Computed values

Formula  Symmetry  Theory  Result  observed
Sr2RhPdGa4  Amm2  r²SCAN  gallium 4p occupation number per atom 2.3; occupied Ga 4p band centre relative to E_F -2.65 eV  -
Ba3TiO5  I4/mcm  r²SCAN  rigidity modulus 38.1 GPa; Young's modulus 97.8 GPa; Poisson ratio (ν) 0.28; mass density 5.64 g/cc; K 74.7 GPa; universal elastic anisotropy index 0.26  -
NpAm2O6  P-3m1  r2SCAN+U  ⟨ε_2^inter⟩ (800–2500 nm) 5.4  -
Li2Ca3MgSi2N6  C2/m  HSE  calculated band gap 3.92 eV  -
SrMg3Pt2  C2/m  r²SCAN  Sr 4d contribution to N(E_F) in states per eV per Sr atom 0.37; Pt 5d contribution to N(E_F) in states per eV per Pt atom 0.13  -
Nd4N2Se3  C2/c  r²SCAN  average volume per atom 24.1 A^3/atom  volume = 23.47 Å³/atom (diffraction)
ScZnAlSn  Pmmm  r²SCAN  density of states at the Fermi level with spin-orbit coupling 0.38 per eV per atom  -
LaRhGeSi  P2_1/m  r²SCAN  ħω_p 2.70 eV; r.m.s. Fermi speed 3.26 ×10⁵ m/s; figure of merit ρ_0λ 25.2 ×10⁻¹⁶ Ω m²; smallest intraband plasma frequency 2.63 eV; largest principal value of ω_p 2.77 eV; best-axis ρλ 23.8 ×10⁻¹⁶ Ω m²  -
Y4PtZn  F-43m  r²SCAN  Y 4d contribution to N(E_F) in states per eV per Y atom 0.81; Pt 5d contribution to N(E_F) in states per eV per Pt atom 0.13; Zn 3d contribution to N(E_F) in states per eV per Zn atom 0.010  -
HfAgAu  P4/mmm  r²SCAN  formation energy -0.31 eV/atom  -
Ba4SrB3N6  Im-3m  r²SCAN  absorptive part of the interband relative permittivity at 0.5 eV 13; absorptive part of the interband relative permittivity at 0.75 eV 9.2; absorptive part of the interband relative permittivity at 1 eV 1.3; absorptive part of the interband relative permittivity at 1.25 eV 0.41; absorptive part of the interband relative permittivity at 1.5 eV 0.29; absorptive part of the interband relative permittivity at 2 eV 1.3  -
CrFeAs  P-62m  r²SCAN  average Bader volume per Cr atom 11.9 Å3; average Bader volume per Fe atom 12.1 Å3; average Bader volume per As atom 19.6 Å3  -